First-principles data

According to r2SCAN, monoclinic Ca3Na2Si3O10 [C2/c] has a volume per atom of 13.1 Å^3/atom. In experiments on Ca3Na2Si3O10 (C2/c), the volume is 13.76 Å³/atom (diffraction).

At the r²SCANh level, hexagonal NaCs2Sb [P6_3/mmc] shows an E_form of -0.57 eV per atom.

According to r2SCAN, orthorhombic RuYSi [Pnma] has an E_form of -0.87 eV per atom.

At the HSE06 level, cubic thallium tetrafluoroborate [F-43m] shows a calculated E_gap of 7.54 eV.